According to hybrid DFT (HSE06), Cs2LaGaS4 (space group C2) has a cell volume per atom of 38.2 Å³/atom.
At the DFT (r2SCAN) level, Ba2NiSi (space group P-6m2) shows a cell volume per atom of 29.8 Å³/atom.
According to DFT (r2SCAN), OsAl3 (space group P6_3/mmc) has a cell volume per atom of 15.4 Å³/atom.
At the DFT (PBE) level, hcp scandium shows a cell volume per atom of 24.6 Å³/atom. In the lab, Sc (P63/mmc) shows a volume of 24.97 Å³/atom (diffraction).
At the r2SCAN+rVV10 level, BaAuBe (space group P6_3/mmc) shows a cell volume per atom of 24.9 Å³/atom.
At the DFT (PBE) level, RbPt (space group P6_3/mmc) shows a cell volume per atom of 35.2 Å³/atom.
At the DFT (PBE) level, CaNi2As2 (space group I4/mmm) shows a cell volume per atom of 16.8 Å³/atom.
According to r2SCAN+rVV10, AcSBr (space group R-3m) (spin polarisation off) has a cell volume per atom of 33.7 Å³/atom.
According to DFT (r2SCAN), RaNiSi (space group C2/m) has a cell volume per atom of 26.3 Å³/atom.
At the DFT (r2SCAN) level, vacancy-ordered double perovskite cesium hafnium chloride shows a cell volume per atom of 32.1 Å³/atom.
At the DFT (PBE) level, CsNi2Cu2Se2 (space group Cmmm) shows a cell volume per atom of 20.1 Å³/atom.
According to DFT (PBE), D022 hafnium trialuminide has a cell volume per atom of 17.3 Å³/atom.